* Pb2HfSnO6 in I4mm, No. 107: DFT-PBEsol D_calc 9.683 g/cc, ⟨dNN⟩ 2.140 angstrom
* Ba2Ti2Co2As4O in I4/mmm, No. 139, (001)-plane biaxial strain: -1.2%: DFT-PBE average volume per atom 19.8 Å3/atom
* Li2ZrWO6 in P4/m, No. 83: hybrid DFT (HSE06) calculated band gap 3.45 eV
* β-Si3N4 in P63/m, +1% biaxial strain in the (0001) plane: GFN1-xTB (tight binding) electron effective mass 1.23 m₀; vs expt.: Si3N4 (amorphous): electron mass = 0.5 m_e (film, approximate value)
* Sr2TiNbO6 in P4/mmm, No. 123, strained +0.75% in shear between [110] and [001]: CHGNet 0.3.0 (machine-learned potential) energy relative to the unstrained structure 0.099 meV/atom, σ_shear 0.341 GPa
* wurtzite SiGe in P63mc: DFT-PBE formation energy per atom 0.04 eV per atom
* Li2NbBiO6 in R-3, No. 148, (11-20)-plane biaxial strain: -3%: r²SCAN+rVV10 average volume per atom 10.6 Å3/atom
* InGa3Al2N6 in P-4m2, No. 115, (110)-plane biaxial strain: -0.75%: DFT (LDA) calculated Eg^dir 1.547 eV
* CuSbS2 in Pnma: PET-OMAD-S+D3(BJ) (machine-learned potential) average volume per atom 19.1 Å3/atom; vs expt.: volume = 20.69 Å³/atom (diffraction)
* Zn3SeTe2 in C2/m, No. 12: DFT (r2SCAN) average volume per atom 22.1 Å3/atom
* RbKCrF6 in P6_3mc, No. 186: DFT (r2SCAN) magnetic moment per atom 0.22 μB per atom
* Nb2TeSe in P3m1, No. 156: r²SCAN+rVV10 average volume per atom 21.0 Å3/atom
* FeNiSSe in Pmm2, No. 25, (001)-plane biaxial strain: +2%: rev-vdW-DF2 magnetic moment per atom 0.00 μB per atom
* Hf3SSe5 in R3, No. 146, ε_biax = +1% in the (0001) plane, all other strains zero: rev-vdW-DF2 calculated band gap 0.52 eV
* HgZnTe2 in P-4m2, No. 115: PBEsol+U calculated band gap 0.18 eV
* h-BN in P63/mmc, +1.12% shear strain between [1-100] and [11-20]: rev-vdW-DF2 calculated band gap 3.48 eV; vs expt.: unstrained BN (hexagonal, P63/mmc): band gap = 6.4 eV (approximate)
* CoNi4Si10 in R-3m, No. 166, at 6 GPa: DFT-PBE density of states within about 0.4 eV of the Fermi energy 0.227 states/eV per atom
* hexagonal LaBr3: hybrid DFT (HSE06) calculated Eg^dir 4.558 eV; vs expt.: band gap = 5.9 eV
* Fe5Co2 in Fmmm, No. 69, (001)-plane biaxial strain: -2.4%: DFT-PBE density of states within about 0.2 eV of the Fermi energy 0.859 states/eV per atom, spin polarization near EF -8.39 %, maximum atom-resolved spin moment 2.578 μB, energy relative to the unstrained structure 15.71 meV/atom, average of the two in-plane principal stresses (tension taken as positive) -9.651 GPa
* Be5Fe2Al4 in C2/m, No. 12, ε_biax = -3.6% in the (001) plane, all other strains zero: WC calculated band gap 0.00 eV
* AgAlAs2P2 in C2: DFT-PBEsol shortest Al–neighbor distance in the first coordination shell 2.407 angstrom, first-shell Al bond distance (max.) 2.541 angstrom
* ScInAl2N4 in Pm, No. 6, (100)-plane biaxial strain: +0.5%: DFT-PBEsol average volume per atom 12.5 Å3/atom
* rhombohedral Bi2Se3 in R-3m: hybrid DFT (HSE06) calculated band gap 0.53 eV; vs expt.: band gap = 0.28 eV (tetradymite type)
* LiDyPd4 in F-43m, No. 216, ε_biax = -2.25% in the (001) plane, all other strains zero: PET-OMat-S (machine-learned potential) energy relative to the unstrained structure 13.78 meV/atom, average of the two in-plane principal stresses (tension taken as positive) -5.853 GPa
* Cd2Zn3S3Se2 in R3m, No. 160: DFT (LDA) electron effective mass 0.11 m₀
* Zn5SSe4 in R3m, No. 160, (0001)-plane biaxial strain: +0.5%: PBE+D3(BJ) electron effective mass 0.12 m₀
* In4P3Sb in P3m1, No. 156, fixed In4As3Sb cell: PET-OMat-S (machine-learned potential) B0 32 GPa
* Sr2H3NO6 in P-62m: DFT (r2SCAN) formation energy per atom -1.69 eV per atom
* Cd4HfSnO8 in P2/m, No. 10, (010)-plane biaxial strain: -1%: MACE-MPA-0 (machine-learned potential) energy relative to the unstrained structure 2.156 meV/atom, average of the two in-plane principal stresses (tension taken as positive) -2.624 GPa
* Ti3TaSi4 in Pmmm, No. 47: DFT-PBEsol average volume per atom 14.5 Å3/atom
* CdZnS2 in P-6m2, started as Amm2: DFT-PBEsol ΔE (vs. P-6m2 phase) -0.03 meV/atom
* double perovskite LiLa2RuO6, (100)-plane biaxial strain: +1.5%: DFT-PBE (remark: not the ground state) first-shell Ru bond distance (max.) 1.988 angstrom, out-of-plane strain ε⊥ for the (100) orientation -1.009 %